GGA-PBEsol run on orthorhombic lithium permanganate in Cmcm, chromium-on-manganese substitution, 16.7% Cr doping finished: net spin moment of the cell = 0.998 μB, largest spin moment on one atom = 0.306 μB
HSE12s run on cubic UGa3 in Pm-3m, cadmium-on-gallium substitution, 1 out of 24 finished: density of states within about 0.4 eV of the Fermi level = 0.299 states/eV per atom, net spin moment of the cell = 0.000 μB
r²SCAN run on tetragonal MgCdHgTe3 in P-4m2, indium-on-cadmium substitution, 1 out of 4 finished: lattice constant a = 4.658 Å, lattice constant c = 19.57 Å, mean distance from the doped site to its 4 nearest neighbours = 2.913 Å, change in volume per atom = 1.520 %
r²SCAN run on cubic Rb2AgNiF6(110) surface in Fm-3m, d_slab = 5.9 Å finished: mean distance to the nearest neighbour = 2.094 Å, distance between the film's outermost nuclei = 5.321 Å, shortest distance between two atoms = 1.790 Å
HSE run on orthorhombic Pb3Se2S in Cmcm finished: volume = 28.8 Å³ per atom
OFR2 run on tetragonal CrMo5Ge2 in P-4m2 (remark: doubtful: it includes the strain energy of another functional's geometry) finished: formation energy = -0.11 eV per atom
LDA run on trigonal Ba3AsPS8 in P3m1 (remark: doubtful) finished: hole mass (harmonic mean over directions) = 0.614 m_e
GGA-PBEsol run on monoclinic ordered CdS0.75Te0.25 in Cm, chlorine-on-tellurium substitution, 1 out of 4 finished: substitution energy = -0.25 eV
MACE-MPA-0 (machine-learned potential) run on Ag3In in Fmmm finished: volume = 19.0 Å³ per atom [observed: Ag3In (Pm-3m): volume = 17.79 Å³/atom (diffraction)]
HSE run on TaMn, (110) film, about 13 Å thick finished: work function = 4.79 eV
HSE run on orthorhombic Pd8Zn2As(001) surface in Immm, d_slab = 6.6 Å (remark: doubtful: it includes the strain energy of another functional's geometry) finished: surface energy = 1.32 J/m²
r²SCAN run on hexagonal CuTiGe in P63mc, neutral copper-on-germanium antisite defect, 36-atom supercell finished: mean outward shift of the defect site's first shell of neighbours = -0.034 Å, largest shift of a host atom = 0.071 Å
r²SCAN run on triclinic manganese antimony telluride in P-1, indium-on-manganese substitution (site 2 of 2), 1 out of 4 (remark: not the ground state; doubtful: it includes the strain energy of another functional's geometry) finished: substitution energy = 0.50 eV
GGA-PBEsol run on hexagonal Cr3Fe3GeAs2(10-10) surface in P-62m, d_slab = 5.1 Å (remark: doubtful) finished: computed band gap = 0.00 eV
r²SCAN run on Zr2In9 in P-3, neutral Zr vacancy, 33-atom cell finished: mean outward shift of the defect site's first shell of neighbours = -0.084 Å, largest shift of a host atom = 0.105 Å
GGA-PBEsol run on tetragonal CeRh2Ge2(100) surface in I4/mmm, d_slab = 6.2 Å finished: net magnetic moment = 0.18 μB per atom